DFT results

HISS+SOC run on Ca3PBrI2 in Pm, same cell size and shape as Cd3PBrI2 finished: calculated smallest direct gap = 3.051 eV
r2SCAN+D3(BJ) run on Rb2YScS4 in P-3m1 finished: calculated smallest direct gap = 2.914 eV
hybrid DFT (HSE06) run on Y2Si2S7 in C2/m finished: calculated smallest direct gap = 2.957 eV
HISS run on t-HfO2, (100) plane strained biaxially by +1.2% finished: calculated smallest direct gap = 7.181 eV, energy relative to the unstrained cell = 3.111 meV/atom, mean in-plane stress, positive in tension = 3.676 GPa [expt.: unstrained HfO2 (monoclinic, P21/c): smallest direct gap 5.61 eV (powder, 300 K, diffuse reflectance)]